Calculated properties

When CoMgO2 (Pmmm, No. 47) (biaxial ε∥ = -2%, (100) plane) is calculated with DFT (LDA), the max. atomic spin moment ms is 2.185 Bohr magnetons, the strain-induced change in total energy is 9.604 meV/atom and the ⟨σ∥⟩ (tension positive) is -8.226 GPa. When Mg4Ni6SbO12 (P1) is calculated with DFT (r2SCAN), the max. atomic spin moment ms is 1.870 Bohr magnetons. We ran PBE+U on NiSr2AsO6 (Fm-3m, No. 225) and found that its max. atomic spin moment ms is 1.790 Bohr magnetons. When In2CuGeO6 (P-6m2, No. 187) (biaxial ε∥ = +3%, (11-20) plane) is calculated with PBEsol+D3(BJ), the max. atomic spin moment ms is 0.582 Bohr magnetons. We ran hybrid DFT (HSE06) on H4MnO2Br2 (C2/m, No. 12) (+3% uniaxial deformation along [010], cell otherwise fixed) (remark: not the ground state) and found that its max. atomic spin moment ms is 4.590 Bohr magnetons. We ran DFT (PBEsol) on CoCuIr4O8 (F-43m) and found that its max. atomic spin moment ms is 2.240 Bohr magnetons. We ran DFT (r2SCAN) on spinel cobalt rhodite (biaxial ε∥ = +1%, (001) plane) and found that its max. atomic spin moment ms is 2.562 Bohr magnetons, its strain-induced change in total energy is 1.490 meV/atom and its ⟨σ∥⟩ (tension positive) is 2.415 GPa. In experiments on CoRh2O4 (Fd-3m), the ordered moment is 3.11 μB (for Co, at 4 K, by neutron diffraction, on a powder). When cubic rubidium nickel fluoride (Pm-3m, No. 221) is calculated with PBEsol+U, the max. atomic spin moment ms is 1.792 Bohr magnetons. We ran DFT (PBEsol) on La2TiBiO6 (R3) and found that its max. atomic spin moment ms is 0.000 Bohr magnetons. When RbNiZrF7 (Cmcm) is calculated with DFT (r2SCAN), the max. atomic spin moment ms is 1.790 Bohr magnetons. We ran LDA+U on FeCrO3 (R3c, No. 161) and found that its max. atomic spin moment ms is 4.099 Bohr magnetons. We ran DFT (PBE) on FeBa3Cs6Sb4 (P63/mmc, No. 194) and found that its max. atomic spin moment ms is 2.840 Bohr magnetons. When MnVSr3O8 (R3m, No. 160) (biaxial ε∥ = +3%, (0001) plane) is calculated with hybrid DFT (HSE06), the max. atomic spin moment ms is 1.790 Bohr magnetons. When Pb2FeTaO6 (lead iron tantalate) (P4/mmm, No. 123) is calculated with DFT (PBEsol), the max. atomic spin moment ms is 3.418 Bohr magnetons. In experiments on Pb2FeTaO6 (alloy, R3m), the ordered moment is 3.08 μB (for Fe, 10 K, neutron powder diffraction). We ran DFT (PBE) on NiRu2Nb3C3 (Pmma, No. 51) and found that its max. atomic spin moment ms is 0.000 Bohr magnetons. When MnCoLuO4 (R3m, No. 160) (biaxial ε∥ = -1.5%, (0001) plane) is calculated with DFT (PBE), the max. atomic spin moment ms is 3.566 Bohr magnetons, the strain-induced change in total energy is 4.177 meV/atom and the ⟨σ∥⟩ (tension positive) is -3.473 GPa. When AgCo3V4O12 (C2/m, No. 12) is calculated with PBE+U, the max. atomic spin moment ms is 2.650 Bohr magnetons. We ran DFT (PBE) on Fe2ZnSe4 (Fd-3m, No. 227) (ferromagnetic order) and found that its max. atomic spin moment ms is 0.987 Bohr magnetons. We ran HSEsol on Sn2VS6 (P-3m1, No. 164) (external pressure of 2 GPa) and found that its max. atomic spin moment ms is 1.250 Bohr magnetons. We ran PBE+U on Ni2EuGe4 (Fddd, No. 70) and found that its max. atomic spin moment ms is 6.730 Bohr magnetons. We ran PBE+U on CrNa2O2F (P-3m1, No. 164) and found that its max. atomic spin moment ms is 2.990 Bohr magnetons. When MnLi6Cl8 (Fm-3m, No. 225) is calculated with PW91+U, the max. atomic spin moment ms is 4.606 Bohr magnetons. When an atomically thin sheet of FeCl3 (ferric chloride) is calculated with DFT (PBEsol) (remark: not the ground state), the max. atomic spin moment ms is 3.895 Bohr magnetons. We ran hybrid DFT (HSE06) on Mo3VS7Se (P3m1) (-1% biaxial strain in the (0001) plane) and found that its max. atomic spin moment ms is 1.140 Bohr magnetons.